DFT results

Crystal  Symmetry  Case  Theory  Remark  Result  measured
GaAlAsSb  R3m  -  PET-OMat-S (machine-learned potential)  -  ΔEf -0.2 eV per atom  -
IrB  Pnma  -  HSE  doubtful: it includes the strain energy of another functional's geometry  ΔEf -0.3 eV per atom  -
Ag2Cu5Al  I4/mmm  -  GGA-PBEsol  -  volume per atom 13 Å3/atom  -
La4Sb2S3  P-3m1  -  PET-OMAD-S+D3(BJ) (machine-learned potential)  -  bulk modulus 52 GPa  -
NbTi2Ru  P4/mmm  -  GGA-PBEsol  -  wavenumber of the lowest-lying optical phonon at the Brillouin zone centre (negative if imaginary) 148.2 cm-1; ρph(300 K) in the ab plane 23.30 μΩ cm; phonon-limited electrical resistivity ρc at room temperature 42.89 μΩ cm; electron-phonon coupling strength λ 0.808; electronic mean free path at room temperature 3.656 nm  -
Sc3GaO  Pm-3m  -  GGA-PBEsol  -  DOS near EF (about ±0.2 eV) 0.577 states/eV per atom; G_Hill 74.97 GPa; Hill-averaged Young's modulus 184.6 GPa; second-order elastic constant C11 224.4 GPa; second-order elastic constant C12 59.32 GPa; second-order elastic constant C44 70.31 GPa  -
Cu5AuIn2  I4/mmm  -  optB88-vdW  -  ΔEf 0.0 eV per atom  -
Ti2NbSb  P4/mmm  -  r²SCAN  -  electrical resistivity at 300 K 27 μΩ cm  -
NaSrP  F-43m  -  optB88-vdW  doubtful  reciprocal of the direction-averaged inverse hole effective mass 1.295 m_0  -
BaMgBiF  P4/nmm  biaxially strained by +2% in the (001) plane  GGA-PBEsol  doubtful  static k value 19  -
ScInCu2O4  P-3m1  1 + 1 superlattice  r2SCAN0  -  calculated energy band gap 3.1 eV  -
MgCd4ZnTe6  P3m1  -  PET-MAD-S 1.6 (machine-learned potential)  without LO-TO splitting  highest-frequency Γ mode without LO–TO splitting 276 cm-1  -
double perovskite LiLa2RuO6  -  -  PBEsol+SOC  not the ground state  total magnetic moment per atom 0.3 Bohr magnetons per atom  -
SrHfAu2Ga2  P-6m2  -  r²SCAN  -  ρ 10.33 g/cc; average nearest-neighbor distance 2.772 Å; a 4.456 Å; c lattice constant 7.470 Å; average nearest-neighbor distance at the 14-coordinate Sr site 3.483 Å  -
HfTaGe4  C2/m  -  r²SCAN  -  volume per atom 17 Å3/atom  -
SnSi2O6  Ima2  -  mBJ  -  calculated lowest direct band-gap energy E_dir 5.480 eV  -
NaGeP  P63mc  -  r²SCAN  -  reciprocal of the direction-averaged inverse hole effective mass 0.437 m_0  -
B19 TiPt  Pmma  +2.25% [100]/[010] shear strain  GGA-PBEsol  without LO-TO splitting  highest-frequency Γ mode without LO–TO splitting 258 cm-1  -
Mn2FeGe  F-43m  -  HSE03  doubtful  wavenumber of the lowest-lying optical phonon at the Brillouin zone centre (negative if imaginary) 138.1 cm-1  -
LaPd4Ag2  I4/mmm  -  PET-OMAD-S (machine-learned potential)  without LO-TO splitting  highest-frequency Γ mode without LO–TO splitting 229 cm-1  -
Al2BNP2  Cm  -  r²SCAN  -  volume per atom 14 Å3/atom  -
V2Pt3Zn  P4/mmm  ε_[001] = +0.75%, uniaxial  GGA-PBEsol  -  calculated energy band gap 0.0 eV  -
α-quartz SiO2  -  -  LDA  doubtful: it includes the strain energy of another functional's geometry  ΔEf -3.2 eV per atom  formation enthalpy -910.6 kJ/mol, or -3.146 eV/atom (298.15 K, CODATA key value)
Na2ZnGeSe4  Pc  -  GGA-PBEsol  -  ΔEf -0.7 eV per atom  -
WRuCoNi  Pmmm  -  r²SCAN  -  total magnetic moment per atom 0.3 Bohr magnetons per atom  -
Pd2GaAl2  P-3m1  -  GGA-PBEsol  -  c-axis resistivity–mean free path product 21.69 10⁻¹⁶ Ω m²  -
WCu2  P6/mmm  cell parameters taken from TiCu2  BEEF-vdW  -  wavenumber of the lowest-lying optical phonon at the Brillouin zone centre (negative if imaginary) 55.95 cm-1  -
WMoN  P2/m  -  PBEsol+DMFT  -  maximum long-time d-shell magnetic moment in the paramagnetic phase 0.093 Bohr magnetons; highest instantaneous on-site magnetic moment of the d electrons 1.725 Bohr magnetons; quasiparticle mass renormalization 1.072  -
AgInSn  Ima2  -  AM05  -  DOS near EF (about ±0.2 eV) 0.397 states/eV per atom  -
V3SnC2  P63/mmc  -  HSE  -  DOS near EF (about ±0.4 eV) 0.586 states/eV per atom; G_Hill 93.61 GPa; Hill-averaged Young's modulus 243.4 GPa; second-order elastic constant C11 353.4 GPa; second-order elastic constant C12 134.2 GPa; second-order elastic constant C13 124.5 GPa  -
BaMg2AuZn  I4mm  -  r²SCAN  -  electrical resistivity at 300 K 25 μΩ cm  -
Y2ZrN3  P-3m1  -  r²SCAN  -  DOS near EF (about ±0.2 eV) 0.184 states/eV per atom; intraband plasma frequency ωp (isotropic average) 4.681 eV; basal-plane Drude plasma energy ħω_p 5.171 eV; intraband plasma frequency ωp (E ∥ c) 3.502 eV; ρ × λ (directional average) 18.17 10⁻¹⁶ Ω m²; bulk resistivity × MFP, basal plane 15.12 10⁻¹⁶ Ω m²  -